Simulation summary

DFT-HSE06 gives Cs2SnP2Se6 (P21/c) a formation energy from the elements of -0.69 eV per atom.
r2SCAN0 gives pyrite-type NiS2 (Pa-3) (remark: in its own antiferromagnetic order) a net magnetic moment μ of 0.00 μB/atom.
When Cs2NaFeCl6 (Fm-3m) is measured, the highest zone-centre phonon is 299.7 cm⁻¹ (single crystal, 110 K, polarised Raman scattering). revPBE+D3 gives double perovskite Cs2NaFeCl6 (remark: without LO-TO splitting) a maximum zone-center phonon frequency (no LO-TO splitting) of 275 cm^-1.
When Zr2Ni (I4/mcm) is measured, the C11 is 154.77 GPa (single crystal, 293 K), the C12 is 128.2 GPa (single crystal, 293 K) and the C13 is 85.7 GPa (single crystal, 293 K). When Zr2Ni (I4/mcm) is measured, the Young's modulus is 76.82 GPa (polycrystal, film, nanoindentation). DFT-r2SCAN predicts that CuAl2-type Zr2Ni has a G_iso of 17.8 GPa, a polycrystalline Young's modulus E of 51.0 GPa, a polycrystalline Poisson's ratio ν of 0.431, an elastic constant C11 of 165 GPa, an elastic constant C12 of 136 GPa and an elastic constant C13 of 89.0 GPa.
r2SCAN0 gives vacancy-ordered double perovskite Cs2SnBr6 (Fm-3m, No. 225) (cell and ions relaxed in r2SCAN+rVV10) a computed minimum direct energy gap of 3.29 eV.
Experiment gives SrPbO3 (Pnma) a formation enthalpy of -949.4 kJ/mol, or -1.968 eV/atom (powder, 298.15 K, isoperibol solution calorimetry in 6M HCl). HSE06+D3 gives orthorhombic perovskite SrPbO3 a formation energy from the elements of -1.84 eV per atom.
Measurements on YGa (Cmcm) find a volume of 23.79 Å³/atom (diffraction). DFT-HSE06 gives YGa (Cmcm, No. 63) a mean atomic volume of 24.1 Å3/atom.
Experiment gives CuN3 (I41/a) a formation enthalpy of 280 kJ/mol. MS2 gives CuN3 (I41/a) a formation energy from the elements of 0.79 eV per atom.